PBEsol gives orthorhombic NbMnB4 (space group Pmmm) (-1.5% uniaxial strain along [010]) a density of states within about 0.4 eV of the Fermi level of 0.380 states/eV per atom, a largest spin moment on one atom of 1.852 μB, an energy relative to the unstrained cell of 2.387 meV/atom and a uniaxial stress, positive in tension of -6.051 GPa.
r2SCAN gives hexagonal dinickel germanide (space group P6_3/mmc) (at 1.5 GPa) a change in volume of -0.748 %.
MACE-MPA-0 (machine-learned potential) predicts that rhombohedral WMoN2 (space group R3) (+2.4% biaxial strain in the (11-20) plane) has a volume of 10.2 Å³/atom.
SCAN gives B2 CdAu (space group Pm-3m) a volume of 18.5 Å³/atom. When it is measured, the volume is 18.30 Å³/atom (diffraction).
PBEsol predicts that tetragonal ZIS (space group I-4) has a volume of 23.3 Å³/atom. In experiments on ZnIn2S4 (R3m), the volume is 22.90 Å³/atom (diffraction).
PBEsol gives Fe3Co3Pb2C2 (space group Pmmm) (+1% biaxial strain in the (100) plane) a net moment of 0.63 μB/atom.
rev-vdW-DF2 predicts that calomel (mercury(I) chloride) (+2% biaxial strain in the (100) plane) has an energy relative to the unstrained cell of 2.201 meV/atom and a mean in-plane stress, positive in tension of 0.677 GPa.
PBE predicts that tetragonal CdHg4S5 (space group I-4m2) has a density of 6.651 g/cm³, a mean distance to the nearest neighbour of 2.590 Å, a lattice constant a of 4.239 Å, a lattice constant c of 29.87 Å and a mean distance from the S site to its 4 nearest neighbours of 2.593 Å.
PBE gives cubic SrNbO3 (-0.5% biaxial strain in the (001) plane) a volume of 13.3 Å³/atom. In the lab, unstrained SrNbO3 (Pnma) shows a volume of 13.07 Å³/atom (diffraction).
PET-MAD-S 1.6 (machine-learned potential) predicts that MgZnO2 (space group Pmc21) (remark: without LO-TO splitting) has a top optical phonon of 559 cm-1.
bond-order (force field) predicts that CdZnTe2 (space group P3m1) (-2.4% biaxial strain in the (0001) plane) (remark: without LO-TO splitting) has a top optical phonon of 234 cm-1.
PBE predicts that Pd3HgCd3Sn (space group Pm) (-2% biaxial strain in the (100) plane) has a volume of 18.9 Å³/atom.
vdW-DF-cx gives trigonal Zr2S2SeTe (space group P3m1) (remark: doubtful: it includes the strain energy of another functional's geometry) an energy of formation of -1.47 eV/atom.
B3LYP predicts that trigonal lithium indium telluride (space group P3m1) (+2.25% biaxial strain in the (0001) plane, other dimensions held) has a calculated band gap of 0.85 eV. Experiment gives unstrained LiInTe2 (tetragonal, I-42d) a band gap of 1.5 eV (direct).
PBE gives hexagonal NbV6Fe6C8 (space group P6/m) a largest spin moment on one atom of 0.170 μB.
SevenNet-l3i5 (machine-learned potential) gives tetragonal InAl2Sb3 (space group I-4m2) a lowest optical phonon at the zone centre (negative if imaginary) of 42.73 cm⁻¹.
r2SCAN+D3(BJ) predicts that orthorhombic BePbCTe (space group I2_12_12_1) (remark: doubtful: it includes the strain energy of another functional's geometry) has an energy of formation of 0.58 eV/atom.
PBE predicts that trigonal In6P3As2Sb (space group P3m1) has an energy of formation of -0.18 eV/atom.
r2SCAN predicts that Cd3MgZn2O6 (space group P31m) (-1% uniaxial strain along [11-20]) has a volume of 13.9 Å³/atom.
SevenNet-l3i5 (machine-learned potential) gives CdSn3Te4 (space group P-43m) a volume of 45.2 Å³/atom.
r2SCAN predicts that hexagonal lead selenide (space group P6_3/mmc) (remark: doubtful: the gap is so narrow that the bands may be crossed or inverted) has a calculated band gap of 0.13 eV. Experimentally, PbSe (Fm-3m) has a band gap of 0.28 eV (300 K).
PBE gives an ultrathin sheet of GeSc2Te4 an ionization energy of 5.38 eV.
PET-MAD-S 1.6 (machine-learned potential) gives AlB6N4Sb3 (space group Cm) an energy of formation of -0.34 eV/atom.
r2SCAN gives trigonal TaSn4S10 (space group P-3m1) (-0.8% uniaxial strain along [1-100]) a density of states within about 0.4 eV of the Fermi level of 0.158 states/eV per atom.